Simulation summary

According to GGA-PBEsol, ScAlN2 in P4/mmm (+1.6% biaxial strain in the (100) plane) has a unit-cell parameter c of 4.379 Å, a density ρ of 4.079 g/cc, an average nearest-neighbor distance of 2.156 Å, a shortest center-to-vertex distance in the Sc coordination polyhedron of 2.156 Å, a maximum distance from Sc to its first-shell neighbors of 2.189 Å and a relative change in the (100) interplanar spacing of -0.601 %. According to GGA-PBE, MnFePt in Fmm2, orthorhombic (uniaxially strained by -1.5% along [001]) has a unit-cell parameter c of 10.62 Å. According to GGA-PBEsol, MnTe in P6_3/mmc, hexagonal (remark: doubtful) has a unit-cell parameter c of 6.240 Å. When MnTe (P63/mmc) is measured, a = 4.132, c = 6.712 Å (NiAs type). According to GGA-PBE, Cu2ZnSnSe4 in I-42m, tetragonal (+1% isotropic strain within the (100) plane) has a unit-cell parameter c of 11.64 Å, a density ρ of 5.400 g/cc, an average nearest-neighbor distance of 2.470 Å, a shortest center-to-vertex distance in the Zn coordination polyhedron of 2.512 Å, a maximum distance from Zn to its first-shell neighbors of 2.512 Å and a relative change in the (100) interplanar spacing of -1.237 %. Experiment gives unstrained Cu2ZnSnSe4 (stannite, I-42m) a density of 5.67 g/cm³ (298 K). Experiment gives unstrained Cu2ZnSnSe4 (I-42m) a = 5.696, c = 11.385 Å. According to r²SCAN, TaWC2 in P4/mmm, tetragonal (+2.4% isotropic strain within the (100) plane) has a unit-cell parameter c of 4.538 Å, a density ρ of 14.52 g/cc, an average nearest-neighbor distance of 2.215 Å, a shortest center-to-vertex distance in the C coordination polyhedron of 2.215 Å, a maximum distance from C to its first-shell neighbors of 2.269 Å and a relative change in the (100) interplanar spacing of -1.604 %. At the GGA-PBE level, ilmenite-type ZnGeO3 in R-3 (-1% biaxial strain in the (10-10) plane) shows a unit-cell parameter c of 13.91 Å, a density ρ of 6.064 g/cc, an average nearest-neighbor distance of 1.919 Å, a shortest center-to-vertex distance in the Zn coordination polyhedron of 2.002 Å, a maximum distance from Zn to its first-shell neighbors of 2.017 Å and a relative change in the (10-10) interplanar spacing of 0.807 %. In the lab, ZnGeO3 (ilmenite type, high-pressure phase, R-3) shows a = 4.957, c = 13.86 Å. At the GGA-PBE level, Ti3Mo3Al2C4 in P3m1, trigonal (-1% isotropic strain within the (10-10) plane) shows a unit-cell parameter c of 18.51 Å, a density ρ of 6.006 g/cc, an average nearest-neighbor distance of 2.211 Å, a shortest center-to-vertex distance in the Mo coordination polyhedron of 2.095 Å, a maximum distance from Mo to its first-shell neighbors of 2.220 Å and a relative change in the (10-10) interplanar spacing of 0.642 %. According to GGA-PBEsol, HfTa2C3 in I4/mmm, tetragonal (uniaxially strained by +1.6% along [100]) has a unit-cell parameter c of 13.43 Å, a density ρ of 13.97 g/cc, an average nearest-neighbor distance of 2.226 Å, a shortest center-to-vertex distance in the Hf coordination polyhedron of 2.258 Å, a maximum distance from Hf to its first-shell neighbors of 2.267 Å and a mean ε_trans of -0.392 %. According to GGA-PBEsol, MnFeNi2 in I-4m2 (+1.5% uniaxial strain along [100]) (remark: not the ground state; doubtful: the cells may be in different spin or electronic states, so their differences needn't come from the stated change) has a unit-cell parameter c of 7.320 Å, a density ρ of 8.457 g/cc, an average nearest-neighbor distance of 2.474 Å, a shortest center-to-vertex distance in the Mn coordination polyhedron of 2.474 Å, a maximum distance from Mn to its first-shell neighbors of 2.542 Å and a mean ε_trans of 3.763 %. At the GGA-PBE level, WC-type NbN in P-6m2, hexagonal (-2.4% isotropic strain within the (10-10) plane) shows a unit-cell parameter c of 2.812 Å, a density ρ of 8.406 g/cc, an average nearest-neighbor distance of 2.198 Å, a shortest center-to-vertex distance in the Nb coordination polyhedron of 2.198 Å, a maximum distance from Nb to its first-shell neighbors of 2.223 Å and a relative change in the (10-10) interplanar spacing of 1.450 %. Experimentally, unstrained NbN (WC type, P-6m2) has a = 2.95, c = 2.772 Å (N-deficient, NbN0.80-NbN0.90). Experimentally, unstrained NbN (fcc, Fm-3m) has a density of 8.4 g/cm³ (298 K). According to GGA-PBEsol, InI3O9 in P6_3, hexagonal (remark: doubtful) has a unit-cell parameter c of 5.179 Å. Experimentally, InI3O9 (P63) has a = 9.541, c = 5.266 Å (293 K, diffraction). According to GGA-PBEsol, BaPd2PAs in P4/mmm, tetragonal (+3% isotropic strain within the (001) plane) (remark: doubtful) has a unit-cell parameter c of 11.10 Å. At the GGA-PBE level, SiGe in R-3m (-2% uniaxial strain along [11-20]) shows a unit-cell parameter c of 19.47 Å, a density ρ of 3.832 g/cc, an average nearest-neighbor distance of 2.388 Å, a shortest center-to-vertex distance in the Ge coordination polyhedron of 2.413 Å, a maximum distance from Ge to its first-shell neighbors of 2.492 Å and a mean ε_trans of 0.384 %. At the GGA-PBE level, Ta2CN in P4/nmm, tetragonal (+1% isotropic strain within the (100) plane) shows a unit-cell parameter c of 9.032 Å, a density ρ of 14.41 g/cc, an average nearest-neighbor distance of 2.211 Å, a shortest center-to-vertex distance in the C coordination polyhedron of 2.198 Å, a maximum distance from C to its first-shell neighbors of 2.225 Å and a relative change in the (100) interplanar spacing of -0.747 %. At the GGA-PBEsol level, ordered NiAs0.5Sb0.5 in P-6m2, hexagonal (uniaxially strained by -1.5% along [11-20]) shows a unit-cell parameter c of 5.044 Å, a density ρ of 8.508 g/cc, an average nearest-neighbor distance of 2.453 Å, a shortest center-to-vertex distance in the As coordination polyhedron of 2.471 Å, a maximum distance from As to its first-shell neighbors of 2.482 Å and a mean ε_trans of 0.547 %. According to GGA-PBE, Pb2FeTaO6 in P4/mmm, tetragonal (-1% isotropic strain within the (100) plane) has a unit-cell parameter c of 8.165 Å, a density ρ of 9.590 g/cc, an average nearest-neighbor distance of 2.120 Å, a shortest center-to-vertex distance in the O coordination polyhedron of 1.974 Å, a maximum distance from O to its first-shell neighbors of 2.092 Å and a relative change in the (100) interplanar spacing of 0.668 %. According to GGA-PBEsol, Ag2InGaSe4 in I-4 (+1.2% biaxial strain in the (110) plane) has a unit-cell parameter c of 11.66 Å, a density ρ of 5.687 g/cc, an average nearest-neighbor distance of 2.508 Å, a shortest center-to-vertex distance in the Ga coordination polyhedron of 2.444 Å, a maximum distance from Ga to its first-shell neighbors of 2.451 Å and a relative change in the (110) interplanar spacing of -1.198 %. According to r²SCAN, WTeMo2O12 in P4 (-1.5% biaxial strain in the (100) plane) has a unit-cell parameter c of 7.588 Å, a density ρ of 5.614 g/cc, an average nearest-neighbor distance of 1.843 Å, a shortest center-to-vertex distance in the Te coordination polyhedron of 1.890 Å, a maximum distance from Te to its first-shell neighbors of 1.912 Å and a relative change in the (100) interplanar spacing of 0.654 %. At the GGA-PBE level, ordered AgTa0.5Nb0.5O3 in R3, rhombohedral (+1% isotropic strain within the (11-20) plane) shows a unit-cell parameter c of 14.12 Å, a density ρ of 7.691 g/cc, an average nearest-neighbor distance of 2.024 Å, a shortest center-to-vertex distance in the O coordination polyhedron of 1.904 Å, a maximum distance from O to its first-shell neighbors of 2.171 Å and a relative change in the (11-20) interplanar spacing of -1.006 %. At the GGA-PBE level, CuPt-ordered Ga2PAs in R3m (+1% uniaxial strain along [11-20]) shows a unit-cell parameter c of 19.46 Å, a density ρ of 4.554 g/cc, an average nearest-neighbor distance of 2.412 Å, a shortest center-to-vertex distance in the P coordination polyhedron of 2.387 Å and a maximum distance from P to its first-shell neighbors of 2.428 Å. At the GGA-PBEsol level, hexagonal close-packed Os (uniaxially strained by -2% along [11-20]) shows a unit-cell parameter c of 4.330 Å, a density ρ of 22.96 g/cc, an average nearest-neighbor distance of 2.668 Å, a shortest center-to-vertex distance in the Os coordination polyhedron of 2.668 Å, a maximum distance from Os to its first-shell neighbors of 2.726 Å and a mean ε_trans of 0.475 %. Experiment gives unstrained Os (hexagonal, P63/mmc) a = 2.74, c = 4.33 Å and a density of 22.5 g/cm³. At the PBE+D3(BJ) level, CdI2-type NiO2 (+0.75% isotropic strain within the (0001) plane) (remark: doubtful) shows a unit-cell parameter c of 4.358 Å. At the LDA level, ordered InP0.5As0.5 in P-4m2, tetragonal (-2% isotropic strain within the (100) plane) shows a unit-cell parameter c of 5.811 Å, a density ρ of 5.469 g/cc, an average nearest-neighbor distance of 2.531 Å, a shortest center-to-vertex distance in the In coordination polyhedron of 2.512 Å, a maximum distance from In to its first-shell neighbors of 2.585 Å and a relative change in the (100) interplanar spacing of 1.561 %. At the rev-vdW-DF2 level, PbMgI4 in R-3m, rhombohedral (remark: doubtful) shows a unit-cell parameter c of 21.91 Å. According to GGA-PBE, TaTiN in P4/nmm (-0.5% biaxial strain in the (100) plane) has a unit-cell parameter c of 8.033 Å, a density ρ of 10.60 g/cc, an average nearest-neighbor distance of 2.214 Å, a shortest center-to-vertex distance in the Ti coordination polyhedron of 2.242 Å and a maximum distance from Ti to its first-shell neighbors of 2.242 Å. At the r²SCAN level, D022 NbPd3 in I4/mmm (+0.8% biaxial strain in the (100) plane) shows a unit-cell parameter c of 8.093 Å, a density ρ of 11.12 g/cc, an average nearest-neighbor distance of 2.758 Å, a shortest center-to-vertex distance in the Nb coordination polyhedron of 2.758 Å, a maximum distance from Nb to its first-shell neighbors of 2.827 Å and a relative change in the (100) interplanar spacing of -1.008 %. As measured, unstrained NbPd3 (I4/mmm) has a = 3.87, c = 7.96 Å (diffraction). According to GGA-PBE, Ta2MoC3 in I4/mmm (-2% uniaxial strain along [100]) has a unit-cell parameter c of 13.41 Å, a density ρ of 12.55 g/cc, an average nearest-neighbor distance of 2.188 Å, a shortest center-to-vertex distance in the Mo coordination polyhedron of 2.208 Å, a maximum distance from Mo to its first-shell neighbors of 2.256 Å and a mean ε_trans of 0.537 %. At the rev-vdW-DF2 level, Sc2Ge2Te5 in P-3m1 (+2.4% uniaxial strain along [11-20]) (remark: doubtful) shows a unit-cell parameter c of 16.94 Å. At the r²SCAN level, Ge13Si in R3m, rhombohedral (-3% isotropic strain within the (10-10) plane) shows a unit-cell parameter c of 66.47 Å, a density ρ of 5.346 g/cc, an average nearest-neighbor distance of 2.394 Å, a shortest center-to-vertex distance in the Si coordination polyhedron of 2.352 Å, a maximum distance from Si to its first-shell neighbors of 2.425 Å and a relative change in the (10-10) interplanar spacing of 1.455 %. At the GGA-PBEsol level, ordered SrHf0.5Ti0.5O3 in P4/mmm, tetragonal (uniaxially strained by -2% along [100]) shows a unit-cell parameter c of 4.032 Å, a density ρ of 6.525 g/cc, an average nearest-neighbor distance of 2.122 Å, a shortest center-to-vertex distance in the Ti coordination polyhedron of 1.928 Å, a maximum distance from Ti to its first-shell neighbors of 2.016 Å and a mean ε_trans of 0.537 %. At the GGA-PBE level, ordered Mg0.5Zn0.5O in P3m1, trigonal (+1% isotropic strain within the (10-10) plane) shows a unit-cell parameter c of 5.260 Å, a density ρ of 4.073 g/cc, an average nearest-neighbor distance of 2.001 Å, a shortest center-to-vertex distance in the Zn coordination polyhedron of 2.014 Å, a maximum distance from Zn to its first-shell neighbors of 2.016 Å and a relative change in the (10-10) interplanar spacing of -0.981 %. At the r²SCAN level, YGa2 in P6/mmm, hexagonal shows a unit-cell parameter c of 4.140 Å, a density ρ of 6.076 g/cc and an average nearest-neighbor distance of 2.664 Å. In the lab, it shows a = 4.2, c = 4.1 Å.